{"formula": "BaP₃ (barium phosphide)", "sg": "C2/m", "case": "+3% biaxial strain in the (100) plane", "xc": "PET-OMat-S (machine-learned potential)", "mean atomic volume [Å³ per atom]": 26.3}
{"formula": "Ti-Pt-Ag compound TiPtAg", "sg": "P4/nmm", "xc": "vdW-DF2", "mean atomic volume [Å³ per atom]": 18.2}
{"formula": "YScAg4", "sg": "C2/m", "xc": "SG4", "mean atomic volume [Å³ per atom]": 19.3}
{"formula": "Rb3ClBr2", "sg": "P-3m1", "case": "on the lattice of Cs3ClBr2", "xc": "PBEsol+SOC", "lowest zone-center optical phonon frequency (negative if imaginary) [cm⁻¹]": 30.94}
{"formula": "Re-Fe-Pd compound ReFePd", "sg": "P3m1", "xc": "HSE06", "remark": "not the ground state; doubtful", "Debye temperature from elastic constants [K]": 385.6}
{"formula": "Zr-Cu-Pd-Al compound ZrCuPdAl", "sg": "F4̄3m", "xc": "r²SCAN", "electron-phonon coupling parameter": 0.539, "electronic MFP λe (T = 300 K) [nm]": 4.511}
{"formula": "Al₃P₂As", "sg": "Imm2", "xc": "GGA-PBEsol", "bulk modulus [GPa]": 82}
{"formula": "Au2CdGeSe2S2", "sg": "P1", "xc": "r²SCAN", "remark": "without LO-TO splitting", "highest optical phonon frequency at Γ [cm⁻¹]": 404}
{"formula": "KSrTlCl₆ (potassium strontium thallium chloride)", "sg": "P312", "xc": "r²SCAN", "remark": "doubtful", "reciprocal of the direction-averaged inverse hole effective mass [m₀]": 6.377}
{"formula": "KCuC2", "sg": "P42/mmc", "xc": "GGA-PBEsol", "mean atomic volume [Å³ per atom]": 22.2, "measured": "volume 22.92 Å³/atom (diffraction)"}
{"formula": "MgO (magnesium oxide)", "sg": "P3m1", "xc": "HSE06", "computed bandgap [eV]": 5.22, "measured": "MgO (rock-salt, Fm-3m): band gap 7.8 eV (approximate)"}
{"formula": "Ag-Cd compound Ag₃Cd", "sg": "Pm3̄m", "case": "on the lattice of Ag3In", "xc": "PBEsol+SOC", "density of states within about 0.2 eV of the Fermi energy [states/eV per atom]": 0.271, "avg. Fermi velocity vF [10⁵ m/s]": 12.60}
{"formula": "Nb-Mo compound NbMo₃", "sg": "Immm", "xc": "GGA-PBEsol", "νH": 0.310, "polycrystalline longitudinal sound velocity [km/s]": 6.359, "vt (polycrystal) [km/s]": 3.338, "Debye temperature from elastic constants [K]": 442.9}
{"formula": "ScGaAlN₃ (scandium gallium aluminum nitride)", "sg": "Imm2", "case": "-1.5% uniaxial strain along [010]", "xc": "PET-OMat-S (machine-learned potential)", "κl,avg (300 K) [W/(m K)]": 6.380, "directionally averaged lattice thermal conductivity at room temperature without isotope scattering [W/(m K)]": 6.391}
{"formula": "L12 TiRh₃", "xc": "rMS-RPBEl", "density of states within about 0.2 eV of the Fermi energy [states/eV per atom]": 0.846, "avg. Fermi velocity vF [10⁵ m/s]": 4.195}
{"formula": "LaPtGaN (lanthanum platinum gallium nitride)", "sg": "P4/nmm", "xc": "r²SCAN", "density of states within about 0.2 eV of the Fermi energy [states/eV per atom]": 0.303}
{"formula": "In₂Al₃As₅ (indium aluminum arsenide)", "sg": "R3m", "xc": "GGA-PBEsol", "lowest zone-center optical phonon frequency (negative if imaginary) [cm⁻¹]": 34.47}
{"formula": "KBa2PO", "sg": "P4/mmm", "xc": "HSE06", "heat of formation [eV atom⁻¹]": -1.43}
{"formula": "Cd₄SSeTe₂", "sg": "P3m1", "xc": "HSE06", "computed bandgap [eV]": 0.99}
{"formula": "AgSnGaF₆ (silver tin gallium fluoride)", "sg": "P312", "case": "-2% biaxial strain in the (11-20) plane", "xc": "LDA", "mean atomic volume [Å³ per atom]": 14.3}
{"formula": "ScMoSnN", "sg": "P63mc", "xc": "GGA-PBEsol", "mean atomic volume [Å³ per atom]": 15.2}
{"formula": "Nb-Ir compound NbIr₃", "sg": "P6₃/mmc", "xc": "GGA-PBEsol", "electron-phonon resistivity at 300 K [micro-ohm cm]": 8.3}
{"formula": "Cd₂Zn₃S₃Se₂", "sg": "Imm2", "case": "+3% biaxial strain in the (010) plane, other dimensions held", "xc": "LDA", "E(ε) − E(0) [meV atom⁻¹]": 19.24, "average in-plane stress (tensile positive) [GPa]": 4.367}
{"formula": "LuNi₄Ge (lutetium nickel germanide)", "sg": "F4̄3m", "xc": "r2SCAN+rVV10", "density of states within about 0.2 eV of the Fermi energy [states/eV per atom]": 0.773}
{"formula": "BaCuAs₂ (barium copper arsenide)", "sg": "R3̄m", "case": "on the lattice of BaRhAs2", "xc": "r²SCAN", "mean nearest-neighbour (NN) spacing [angstrom]": 2.735, "average Cu-site bond length (6 nearest neighbors) [angstrom]": 2.548}
{"formula": "VCu", "sg": "Cmmm", "xc": "r²SCAN", "density of states within about 0.2 eV of the Fermi energy [states/eV per atom]": 1.057, "avg. Fermi velocity vF [10⁵ m/s]": 2.808, "unscreened plasma energy averaged over polarisation directions [eV]": 5.004, "orientation-averaged ρλ product [10⁻¹⁶ Ω m²]": 7.001}
{"formula": "Ta-Ni compound TaNi₅", "sg": "Cmmm", "xc": "AM05", "density of states within about 0.2 eV of the Fermi energy [states/eV per atom]": 0.794}
{"formula": "Ca2Cu2PAs", "sg": "P-6m2", "case": "-1.6% uniaxial strain along [1-100]", "xc": "MACE-MPA-0 (machine-learned potential)", "lowest zone-center optical phonon frequency (negative if imaginary) [cm⁻¹]": 82.10}
{"formula": "Ir-Cu compound IrCu", "sg": "I4₁/amd", "xc": "r²SCAN", "ρ_calc [g cm⁻³]": 16.36, "mean nearest-neighbour (NN) spacing [angstrom]": 2.634, "lattice parameter a [angstrom]": 3.743, "c lattice constant [angstrom]": 7.412, "average Cu-site bond length (12 nearest neighbors) [angstrom]": 2.638}
{"formula": "MnHfCl₆ (manganese hafnium chloride)", "sg": "R3̄", "xc": "HSE06", "electron effective mass [m₀]": 1.07}
{"formula": "BeMgZn₂S₄ (beryllium magnesium zinc sulfide)", "sg": "P4̄2m", "xc": "r2SCAN+D4", "reciprocal of the direction-averaged inverse hole effective mass [m₀]": 0.555, "highest Γ-point phonon frequency of the simulation cell [cm⁻¹]": 491.1, "mixing energy relative to BeZn₃S₄ and BeMg₃S₄ in the P4̄3m structure [meV atom⁻¹]": 9.018}
{"formula": "B20 ruthenium monosilicide", "case": "+3% uniaxial strain along [001], other dimensions held", "xc": "r²SCAN", "lowest zone-center optical phonon frequency (negative if imaginary) [cm⁻¹]": 161.6}